First-principles data

PBEsol run on MnWO4 in P2/c, (001) surface, 10.0 Å film finished: nearest-neighbor distance averaged over all atoms = 1.862 Å, height difference between the highest and lowest nuclei in the film = 9.470 Å, minimum interatomic distance = 1.779 Å
HSE06@PBE run on (112̄0)-oriented w-BN surface, t_film = 5.1 Å finished: IP = 7.41 eV
r2SCAN run on (010)-oriented BaSnS₂ surface in P2₁/c, No. 14, t_film = 6.2 Å finished: CBM depth below vacuum = 1.62 eV
LDA run on Mg₃PbO₄ in I4mm, No. 107 finished: maximum phonon frequency at Γ (simulation cell) = 604.7 cm^-1
HSE06 run on cubic CoZrF₆ in Fm3̄m, No. 225 finished: maximum local spin moment = 2.683 μ_B
PBE run on RuCuAl₄ in I422, No. 97 finished: formation energy = -0.32 eV/atom
optB88-vdW run on (001)-oriented cubic ZrN surface, t_film = 11.4 Å finished: work function φ = 2.35 eV [observed: ZrN (Fm-3m): work function 3.9 eV]
PBEsol run on (112̄0)-oriented ZrMoN₂ surface in P6̄m2, No. 187, t_film = 7.3 Å (remark: doubtful: it includes the strain energy of another functional's geometry) finished: specific surface energy = 1.51 J/m^2
PET-OMat-S+D3(BJ) (machine-learned potential) run on Hg₂ZnS₂Se in P3m1, No. 156 finished: lowest zone-centre optic mode frequency (negative when imaginary) = 22.97 cm^-1
PW91 run on (100)-oriented Cu₄Al₃ surface in C2/m, No. 12, t_film = 4.2 Å (remark: doubtful: it includes the strain energy of another functional's geometry) finished: specific surface energy = 1.56 J/m^2
RPBE run on wurtzite CuCl in P63mc, (11-20) surface, 7.4 Å film finished: specific surface energy = -0.01 J/m^2
r2SCAN+rVV10 run on HfZrN₂ in P4/mmm, No. 123, neutral N vacancy defect (next to 4 Hf and 2 Zr), 32-atom supercell at +1% (001) epitaxial strain finished: density of states within about 0.4 eV of the Fermi energy = 0.316 states/eV per atom
rev-vdW-DF2 run on In₂GaAs₃ in I4̄m2, No. 119 (remark: doubtful: it includes the strain energy of another functional's geometry) finished: formation energy = -0.19 eV/atom
PBE run on CaAl₂PbSi in P3m1, No. 156 finished: density of states within about 0.2 eV of the Fermi energy = 0.255 states/eV per atom
PET-OMat-S+D3(BJ) (machine-learned potential) run on Ga8TeSSe6 in Cm finished: formation energy = -0.53 eV/atom
PET-OMAD-S (machine-learned potential) run on PtBiSb in R3, No. 146, Si-on-Sb substitution (site 2 of 2), 1 out of 8 finished: substitutional energy = 0.28 eV
r2SCAN run on TlAlF₄ in I4/mcm, No. 140, neutral Tl vacancy defect, 24-site supercell finished: maximum local spin moment = 0.224 μ_B
PBEsol run on α-cristobalite SiO₂ in P4₁2₁2, No. 92 (remark: doubtful: it includes the strain energy of another functional's geometry) finished: formation energy = -2.88 eV/atom [observed: formation enthalpy -909.5 kJ/mol, or -3.142 eV/atom (α-cristobalite, 298 K)]
r2SCAN run on Hf3ZrSi4Se2S2 in I4mm finished: ΔH_mix relative to Zr₂Si₂SeS (P4mm) and Hf₂Si₂SeS (P4mm) = 0.171 meV atom⁻¹
r2SCAN run on TiPdPt2Si3Ge in Pm (remark: doubtful: it includes the strain energy of another functional's geometry) finished: ΔH_mix relative to TiPt₃Si₃Ge (Pm) and TiPd₃Si₃Ge (Pm) = -11.76 meV atom⁻¹
PBEsol run on Na₄IrO₄ in I4/m, No. 87 finished: lattice parameter a = 7.091 Å, unit-cell edge length c = 4.700 Å, ρ = 4.892 g/cm³, nearest-neighbor distance averaged over all atoms = 2.083 Å [observed: a = 7.184, c = 4.725 Å (tetragonal, 300 K, powder XRD)]
r2SCAN run on SnSi3Ge4 in P-43m, neutral Si interstitial, 32-atom cell, from the pure elements finished: defect formation enthalpy ΔH_f = 4.41 eV
PBE+D3(BJ) run on Hf₂ZrTiS₈ in C2/m, No. 12, 2D slab, 1 layer thick finished: hole effective mass m_h* harmonically averaged over directions = 0.227 m_0
RPBE run on (001)-oriented LaNiBN surface in P4/nmm, No. 129, t_film = 7.5 Å finished: work function φ = 1.96 eV